Calculated properties

## Ta₅Nb₄ (I4/mmm), under uniaxial strain of -1.5% in the [001] direction
PBEsol results
cell volume per atom: 17.5 A^3/atom

## NbW (I4₁/amd)
MS2 results
cell volume per atom: 16.5 A^3/atom

## Pt₂Cu₃Ga₂ (R3m)
r2SCAN results
cell volume per atom: 13.8 A^3/atom

## Ta₂PdS₆ (C2/m), -0.75% biaxial strain parallel to (001)
rVV10 results
cell volume per atom: 19.8 A^3/atom
measured: unstrained Ta2PdS6 (C2/m): volume = 19.25 Å³/atom (diffraction)

## CoInSn (P4mm), at 4 GPa
r2SCAN results
cell volume per atom: 18.2 A^3/atom

## C₄H₅N₃O₂ (P1), under uniaxial strain of +1% in the [010] direction
HSE06+D3 results
cell volume per atom: 9.6 A^3/atom
measured: unstrained C4H5N3O2 (P1): volume = 9.69 Å³/atom (105 K, diffraction)

## V2Ni3 (I4/mmm)
PBEsol results
cell volume per atom: 11.2 A^3/atom

## W2Mo2Ni (P1)
r2SCAN results
cell volume per atom: 14.9 A^3/atom

## Ga₅SiTe₄ (I4/m)
r2SCAN results
cell volume per atom: 26.3 A^3/atom

## Nb₂RhCu₃Al₂ (P3m1)
r2SCAN results
cell volume per atom: 14.6 A^3/atom

## La2IrIn8 (P4/mmm), +1% uniaxial strain along [110]
r2SCAN results
cell volume per atom: 25.4 A^3/atom
measured: unstrained La2IrIn8 (P4/mmm): volume = 24.79 Å³/atom (293 K, diffraction)

## Ba₂CuO₃ (Immm), under uniaxial strain of +1.2% in the [010] direction
r2SCAN results
cell volume per atom: 17.1 A^3/atom

## Ti₅CrMn₆ (Immm), under uniaxial strain of -3% in the [010] direction
r2SCAN results
cell volume per atom: 12.4 A^3/atom

## Y₁₀CdAg (Cmmm)
PBEsol results
cell volume per atom: 28.7 A^3/atom

## full-Heusler TiFe₂Si
OFR2 results
cell volume per atom: 11.1 A^3/atom

## CuAu-type CuInS₂, under uniaxial strain of +1% in the [110] direction
r2SCAN results
cell volume per atom: 21.2 A^3/atom
measured: unstrained CuInS2 (I-42d): volume = 21.04 Å³/atom (diffraction)